Q: What does BLYP+D3(BJ) give for Mg₂SnSe₄ (I-42m)?
A: The atomic volume is 27.1 Å^3/atom.

Q: What does HSE06 give for Mn8Sn (I4/mmm)?
A: The atomic volume is 11.3 Å^3/atom.

Q: What does r²SCAN+D3(BJ) give for Pt₅SSe₄Te₅ (P3m1)?
A: The atomic volume is 22.1 Å^3/atom.

Q: What does r2SCAN give for Al₂TaC₂ (C2/m) (atomic ordering with Immm symmetry)?
A: The atomic volume is 11.9 Å^3/atom.

Q: What does r2SCAN give for Sc3Zn4 (I4/mmm)?
A: The atomic volume is 17.9 Å^3/atom.

Task: estimate the PBEsol result for NbVF₆ (I4/mmm) ((110)-plane biaxial strain: +2%).
Answer: atomic volume 16.4 Å^3/atom

Q: What does LDA give for Ru₇Co (Fm-3m) ((001)-plane biaxial strain: -0.8%)?
A: The atomic volume is 12.7 Å^3/atom.

Q: What does PET-MAD-S 1.6 (machine-learned potential) give for Ga2As2Se3Te3 (P2/m) (+1% uniaxial strain along [010])?
A: The atomic volume is 26.3 Å^3/atom.

Q: What does PET-OMat-S (machine-learned potential) give for FeZnPb₂O₆ (R3) (uniaxially strained by +3% along [0001])?
A: The atomic volume is 13.2 Å^3/atom.

Q: What does PET-OMAD-S (machine-learned potential) give for lithium nitride (Li₃N) (P6/mmm)?
A: The atomic volume is 10.8 Å^3/atom.
In the lab, it shows a volume of 11.36 Å³/atom (diffraction).

Q: What does r2SCAN give for ScPt₂Ga₇ (I4/mmm)?
A: The atomic volume is 17.3 Å^3/atom.

Task: estimate the r²SCAN+D3(BJ) result for NaNbS₂ (P-6m2) ((0001)-plane biaxial strain: -3%).
Answer: atomic volume 16.8 Å^3/atom
Experiment gives unstrained NaNbS2 (P63/mmc) a volume of 17.81 Å³/atom (diffraction).

Q: What does MACE-MPA-0 (machine-learned potential) give for Pb3MgS4 (P4/mmm) (+3% biaxial strain in the (001) plane)?
A: The atomic volume is 26.6 Å^3/atom.

Q: What does HSE06 give for NbWPtCu (Pmm2) (at p = 8 GPa)?
A: The atomic volume is 14.5 Å^3/atom.

Q: What does r²SCAN+D3(BJ) give for 6R-tantalum disulfide (uniaxially strained by -2.4% along [1-100])?
A: The atomic volume is 18.9 Å^3/atom.
In experiments on unstrained TaS2 (Fmm2), the volume is 35.06 Å³/atom (diffraction).

Q: What does PBEsol give for Rh₇Ag (Fm-3m) ((001)-plane biaxial strain: -2.4%)?
A: The atomic volume is 13.6 Å^3/atom.

Q: What does HSE06 give for YIrGe2 (Cmcm)?
A: The atomic volume is 19.3 Å^3/atom.

Task: estimate the LDA result for CClN (R3m).
Answer: atomic volume 17.4 Å^3/atom
Measurements on CClN (Pmmn) find a volume of 21.63 Å³/atom (diffraction).

Task: estimate the r2SCAN result for CuWS4 (P2/c) (at 2 GPa).
Answer: atomic volume 17.9 Å^3/atom

Task: estimate the r2SCAN result for Na₅CuN₂ (I4/mmm) (uniaxially strained by -0.5% along [001]).
Answer: atomic volume 22.9 Å^3/atom

Q: What does vdW-DF3-opt2 give for Hg₂MgSeTe₂ (P3m1)?
A: The atomic volume is 32.8 Å^3/atom.

Q: What does PBEsol give for Sc3Sb2Bi (P63/mmc)?
A: The atomic volume is 25.2 Å^3/atom.

Task: estimate the PET-OMat-S (machine-learned potential) result for Rh4NiAg5 (P3m1).
Answer: atomic volume 15.6 Å^3/atom

Q: What does r2SCAN give for Au₃Ni₄ (C2/m) (opposite spins on successive (010) layers)?
A: The atomic volume is 13.6 Å^3/atom.